Q: What does DFT-HSE06 give for a neutral silicon-site vacancy in PtGaSi (P4/nmm, tetragonal) (24-atom supercell, referenced to the pure elements) (remark: doubtful: it includes the strain energy of another functional's geometry)?
A: The defect formation energy is 1.18 eV.

Task: estimate the DFT-r2SCAN result for Co2NiCu3 (P3m1, trigonal).
Answer: energy of formation 0.07 eV per atom

Q: What does HSE06+D3 give for a two-dimensional crystal of SiTe2 (P21/c, monoclinic) (2-layer)?
A: The electron affinity is 3.65 eV.

Q: What does DFT-PBEsol give for a zirconium substitutional on hafnium in HfSb (P213, cubic) (on 1 of 16 sublattice sites)?
A: The density of states within about 0.4 eV of the Fermi level is 0.412 states/eV per atom.

Q: What does AM05 give for Sr8Cu7Pd (Amm2) (close pair) (remark: doubtful: it includes the strain energy of another functional's geometry)?
A: The interaction energy of the pair (negative for attraction) is 0.178 eV.

Q: What does r2SCAN+rVV10 give for a sheet of PdN2O6 (P21/c) (1 layer)?
A: The mean distance to the nearest neighbour is 1.329 Å and the lattice constant b is 8.222 Å.

Q: What does DFT-PBEsol give for ordered Ba0.5Sr0.5Te (R3m, rhombohedral)?
A: The theoretical smallest direct gap is 2.067 eV.

Task: estimate the TASK result for a platinum substitutional on chromium in KCrO2 (C2/m, monoclinic) (on 1 of 8 sublattice sites).
Answer: largest spin moment on one atom 3.083 μB

Q: What does DFT-r2SCAN give for Pr2CuO4 (I4/mmm)?
A: The volume is 13.3 Å³ per atom.
When it is measured, the volume is 13.69 Å³/atom (diffraction).

Q: What does HISS give for a (100)-oriented surface of Na2PdSe2 (Cmc21, orthorhombic) (t_film = 7.4 Å)?
A: The ionization potential is 4.14 eV.

Task: estimate the DFT-r2SCAN result for a neutral hafnium-site vacancy (next to 2 Hf, 4 In and 8 Zn) in Hf2Zn3In (Fmmm, orthorhombic) (36-atom supercell, referenced to the pure elements).
Answer: defect formation energy 1.86 eV

Task: estimate the DFT-r2SCAN result for Cs2RbK2LiBi2 (R3m).
Answer: bulk modulus 11 GPa

Q: What does B3LYP give for AgCuGa2Te2Se2 (C2, monoclinic)?
A: The theoretical band gap is 1.25 eV.

Task: estimate the DFT-PBEsol result for a carbon substitutional on nitrogen in a sheet of HfNAt (on 1 of 8 sublattice sites).
Answer: theoretical widest gap near the Fermi level 1.067 eV and theoretical gap between filled and empty levels 0.000 eV

Task: estimate the r2SCAN+D3(BJ) result for Zr substituting for Ti in orthorhombic CaTiO3 (Pnma) (1 in 8).
Answer: substitution energy -0.38 eV

Q: What does DFT-r2SCAN give for a neutral silicon-site vacancy (site 4 of 4) in ordered Sn0.125Si0.875C (C2, monoclinic) (48 atoms per supercell)?
A: The net spin moment of the cell is 2 μB and the largest spin moment on one atom is 0.457 μB.

Q: What does HISS give for TiSn3SAsSe6 (Cm) (far pair) (remark: doubtful: it includes the strain energy of another functional's geometry)?
A: The interaction energy of the pair (negative for attraction) is 0.217 eV.

Task: estimate the PET-OMAD-S (machine-learned potential) result for a silicon substitutional on sulfur (site 3 of 4) in 6R-TaS2 (on 1 of 16 sublattice sites) (remark: doubtful: it includes the strain energy of another functional's geometry).
Answer: substitution energy 3.35 eV

Task: estimate the DFT-HSE06 result for a sheet of WSnS2Te2 (Cm) (1 layer).
Answer: theoretical band gap 0.00 eV

Q: What does DFT-PBEsol give for a neutral copper-site vacancy (site 1 of 3) in Mg4RhCu3 (P4/mmm, tetragonal) (32 atoms per supercell)?
A: The density of states within about 0.4 eV of the Fermi level is 0.396 states/eV per atom.

Task: estimate the DFT-PBEsol result for a copper substitutional on palladium (site 2 of 3) in La2Pd4AgSi3 (P-4m2, tetragonal) (on 1 of 16 sublattice sites).
Answer: density of states within about 0.4 eV of the Fermi level 0.563 states/eV per atom

Q: What does HSEsol give for HgGa4Sb4Te (R3m, rhombohedral)?
A: The theoretical band gap is 0.39 eV.

Q: What does DFT-r2SCAN give for a germanium substitutional on platinum in Cu3Au-type Pt3Sn (on 1 of 24 sublattice sites)?
A: The density of states within about 0.4 eV of the Fermi level is 0.394 states/eV per atom.

Task: estimate the DFT-r2SCAN result for Ru4Si3Ge (R3).
Answer: volume 13.3 Å³ per atom

Q: What does DFT-r2SCAN give for a (11-20)-oriented surface of Rh3Co4 (R-3m, rhombohedral) (t_film = 6.5 Å)?
A: The work function is 4.39 eV.

Task: estimate the DFT-PBEsol result for HfNi4P2 (P42/mnm, tetragonal).
Answer: density of states within about 0.4 eV of the Fermi level 0.665 states/eV per atom

Task: estimate the r2SCAN+D3(BJ) result for a neutral Te vacancy (site 2 of 3) in Sb3AsTe3 (C2/m) (42-atom cell).
Answer: density of states within about 0.4 eV of the Fermi level 0.230 states/eV per atom

Q: What does optB88-vdW give for TaWSSe3 (P-3m1)?
A: The density of states within about 0.4 eV of the Fermi level is 0.346 states/eV per atom.

Task: estimate the DFT-r2SCAN result for a nickel substitutional on palladium in padmaite (PdBiSe) (on 1 of 8 sublattice sites).
Answer: density of states within about 0.4 eV of the Fermi level 0.410 states/eV per atom

Task: estimate the rev-vdW-DF2 result for Bi3SeS3 (P21/m, monoclinic) (remark: doubtful: it includes the strain energy of another functional's geometry).
Answer: energy of formation -0.33 eV per atom

Q: What does rev-vdW-DF2 give for the (001) surface of LaRhSi2 (Cmcm) (8.4 Å film)?
A: The density of states within about 0.2 eV of the Fermi level is 0.591 states/eV per atom.

Q: What does DFT-HSE06 give for NaBiTi2O6 (P4mm, tetragonal)?
A: The theoretical widest gap near the Fermi level is 3.904 eV and the theoretical gap between filled and empty levels is 3.904 eV.
In experiments on NaBiTi2O6 (alloy, R3c), the band gap is 3.26 eV (diffuse reflectance).